According to AM05, MnFeAs in P-62m, No. 189 (remark: doubtful: it includes the strain energy of another functional's geometry) has a formation energy of -0.23 eV per atom.

According to MS2, Hg2SSe in R3m, No. 160 has a calculated band gap of 0.00 eV.

At the vdW-DF-C09 level, an isolated sheet of LuLaTe6 (-1.5% biaxial strain in its plane) shows a work function of 5.04 eV.

At the LDA level, GeSiO4 in Cmmm, No. 65 shows a calculated smallest direct gap of 3.010 eV.

According to vdW-DF-C09, RuWO5 in P4/mmm, No. 123 has a magnetic moment of 0.17 μB per atom.

According to PET-MAD-S 1.6+D3(BJ) (machine-learned potential), La2SSe2 in P-6m2, No. 187 (+2.4% biaxial strain in the (10-10) plane) has an energy relative to the unstrained cell of 6.401 meV/atom and a mean in-plane stress, positive in tension of 1.278 GPa.

At the PBE level, full-Heusler MnCo2Si shows a volume of 11.2 Å³ per atom. Measurements on it find a volume of 11.09 Å³/atom (diffraction).

At the SCAN level, W3Mo2Si10 in Fmmm, No. 69 shows a density of states within about 0.4 eV of the Fermi level of 0.091 states/eV per atom.

At the optB88-vdW level, BaSrNbPbO6 in Pmmm (remark: doubtful: it includes the strain energy of another functional's geometry) shows a formation energy of -2.66 eV per atom.

At the PBEsol level, PtZrTaNbS8 in P2/m (remark: doubtful: it includes the strain energy of another functional's geometry) shows a formation energy of -0.97 eV per atom.

At the PET-OMat-S (machine-learned potential) level, YScN2 in P4/mmm, No. 123 (remark: without LO-TO splitting) shows a highest zone-center phonon of 507 cm⁻¹.

According to TPSS, Sr2PbTi3O9 in P4/mmm, No. 123 (at 8 GPa) (remark: doubtful) has a hole mass (harmonic mean over directions) of 1.363 m_e.

At the SevenNet-0 (machine-learned potential) level, GeZrO4 in P-4m2, No. 115 shows a lowest optical phonon at the zone centre (negative if imaginary) of -140.0 cm⁻¹.

According to PBEsol, Hf2ZrTiN4 in P2/m, No. 10 (+2% biaxial strain in the (001) plane, other dimensions held) has a density of states within about 0.2 eV of the Fermi level of 0.377 states/eV per atom, an energy relative to the unstrained cell of 15.84 meV/atom and a mean in-plane stress, positive in tension of 11.70 GPa.

At the PET-MAD-S 1.6 (machine-learned potential) level, Pb2SbVO6 in Amm2, No. 38 (+1.5% biaxial strain in the (100) plane) shows a volume of 17.7 Å³ per atom.

According to LDA, LiP2VSe6 in C2 has a calculated band gap of 0.00 eV.

At the LDA level, V2AlGaO6 in R3, No. 146 shows a magnetic moment of 0.24 μB per atom.

At the PBEsol level, Cs2ScTlCl6 in Fm-3m, No. 225 shows an electron effective mass of 1.62 electron masses.

At the GW (G0W0 from PBE) level, α-quartz SiO2 in P3221 shows a calculated smallest direct gap of 9.185 eV. Measurements on SiO2 (P42/mnm) find an optical gap of 8.75 eV (single crystal, 290 K, optical absorption threshold).

According to LDA, TaWCo6 in P-6m2, No. 187 has a bulk modulus of 323 GPa.

According to PBEsol, In3AsSb2 in Imm2, No. 44 (remark: without LO-TO splitting) has a highest zone-center phonon of 211 cm⁻¹.

According to GFN1-xTB (tight binding), Ge3Si13 in Cm, No. 8 (+1% uniaxial strain along [100]) has an electron effective mass of 0.37 electron masses.

According to PET-OMat-S (machine-learned potential), HfTiS4 in P21/m, No. 11 has a formation energy of -1.33 eV per atom.

According to PBE, Ta2W3MoN6 in P3m1, No. 156 (+1% biaxial strain in the (11-20) plane) has a density of states within about 0.4 eV of the Fermi level of 0.638 states/eV per atom, an energy relative to the unstrained cell of 2.802 meV/atom and a mean in-plane stress, positive in tension of 3.789 GPa.

According to SevenNet-0 (machine-learned potential), TiBiFe2O6 in R3, No. 146 (remark: not the ground state) has a volume of 12.1 Å³ per atom.

According to r2SCAN, CaCo2As2 in I4/mmm, No. 139 has a density of states within about 0.2 eV of the Fermi level of 0.434 states/eV per atom, a spin polarisation near the Fermi level of 14.69 % and a largest spin moment on one atom of 0.854 μB. Experiment gives it an ordered moment of 0.37 μB (for Co, 10 K, saturation magnetisation).

According to r2SCAN, Pd2PtNiSi4 in Pm, No. 6 has a volume of 14.2 Å³ per atom.

According to TPSS, In3Ga3N4Sb2 in P3m1, No. 156 has a density of states within about 0.4 eV of the Fermi level of 0.248 states/eV per atom.

At the PBE level, BaCaAl7Ga in P2, No. 3 (+1% biaxial strain in the (010) plane) shows a volume of 22.8 Å³ per atom.

According to r2SCAN, LiGaGe-type lithium zinc antimonide (at 6 GPa) has a change in volume of -8.878 %.

According to PBEsol, K2LuCuI6 in Fm-3m, No. 225 has a lowest optical phonon at the zone centre (negative if imaginary) of -34.47 cm⁻¹.

According to LDA, an isolated sheet of InGaS2 (remark: doubtful) has an ionization energy of 6.74 eV.